First-principles data

| Compound | Space group | System | lab value | Method | Remark | Result |
|---|---|---|---|---|---|---|
| As4Se5 | P21/m | - | - | rev-vdW-DF2 | - | E_f -0.06 eV atom⁻¹ |
| Ti2SiGe | C2/m | +0.5% biaxial strain in the (100) plane | - | PET-OMat-S (machine-learned potential) | - | average volume per atom 15.5 A^3/atom |
| Pb2SiGe2 | Cm | -2% uniaxial strain along [100] | - | PET-MAD-S 1.6 (machine-learned potential) | - | average volume per atom 28.6 A^3/atom |
| IrCu11 | P-62m | +3% biaxial strain in the (11-20) plane, other dimensions held | - | r²SCAN | - | average DOS within approximately ±0.4 eV of the Fermi level 0.417 states/eV per atom; avg. in-plane stress (+ = tension) 9.607 GPa |
| BaAu2BiSb | P21/m | - | - | PET-OMat-S (machine-learned potential) | - | average volume per atom 28.5 A^3/atom |
| tetragonal BaLa2CuS5 | #140 | - | - | r²SCAN | - | average DOS within approximately ±0.4 eV of the Fermi level 0.549 states/eV per atom |
| Pt | - | under uniaxial strain of -3.6% in the [001] direction | - | r²SCAN | - | average DOS within approximately ±0.2 eV of the Fermi level 1.718 states/eV per atom; mean carrier speed at the Fermi energy 4.324 10⁵ m/s; strain energy 5.789 meV per atom; σ_uniaxial (tensile > 0) -3.528 GPa |
| tetragonal Ti2CrAg | #123 | in the unit cell of Zr2CrAg | - | revTPSS | doubtful | mean carrier speed at the Fermi energy 2.518 10⁵ m/s |
| BaLaNO | Pca21 | - | - | AM05 | - | theoretical energy gap 1.16 eV |
| cubic HfWMn4 | #216 | under uniaxial strain of +3% in the [111] direction | - | r²SCAN | - | average volume per atom 13.0 A^3/atom |
| monoclinic MnSnSe4 | #10 | AFM ↑↓↑↓ | - | LDA | - | average DOS within approximately ±0.4 eV of the Fermi level 0.532 states/eV per atom; maximum spin magnetic moment on a single atom 2.428 Bohr magnetons |
| hexagonal NbSe2 | #186 | - | NbSe2 (P-6m2): volume = 22.24 Å³/atom (diffraction) | rev-vdW-DF2 | - | average volume per atom 21.6 A^3/atom |
| MnNi5Al4 | P4/mmm | - | - | r²SCAN | - | average DOS within approximately ±0.2 eV of the Fermi level 0.442 states/eV per atom; spin polarization near EF -16.85 %; maximum spin magnetic moment on a single atom 3.802 Bohr magnetons |
| rhombohedral In4AlP4Sb | #160 | under uniaxial strain of -1% in the [0001] direction | - | r²SCAN | - | average volume per atom 26.2 A^3/atom |
| orthorhombic SnSTe | #39 | - | - | LDA | doubtful: a label or description may not fit the structure that was computed | average DOS within approximately ±0.4 eV of the Fermi level 0.348 states/eV per atom |
| rhombohedral Nb2PtAl3 | #166 | - | - | TASK | - | average DOS within approximately ±0.2 eV of the Fermi level 0.399 states/eV per atom |
| hexagonal Sc3YN2 | #194 | ε_biax = -1.2% in the (0001) plane | - | r²SCAN | - | average volume per atom 16.6 A^3/atom |
| Os4Rh5 | I4/mmm | - | - | r²SCAN+rVV10 | - | average DOS within approximately ±0.2 eV of the Fermi level 0.773 states/eV per atom |
| Pb2SnS3 | Pmmn | - | - | evGW0@r²SCAN | - | theoretical energy gap 1.18 eV |
| rhombohedral MgSc2GeO6 | #146 | - | - | HSE06 | - | theoretical energy gap 6.29 eV |
| trigonal PtTl2F6 | #164 | under uniaxial strain of +3% in the [1-100] direction | - | HSE06 | - | theoretical energy gap 3.86 eV |
| monoclinic TaMo3Se6Te2 | #8 | under uniaxial strain of +2% in the [100] direction | - | HSE06+D3(BJ) | - | theoretical energy gap 0.00 eV |
| orthorhombic SnGeO3 | #63 | - | - | optB88-vdW | doubtful: it relaxed to a cell whose proportions differ from the given one's by over 8% | average volume per atom 12.9 A^3/atom |
| tetragonal CoNi6Ga | #123 | - | - | MACE-MPA-0 (machine-learned potential) | - | K0 194 GPa |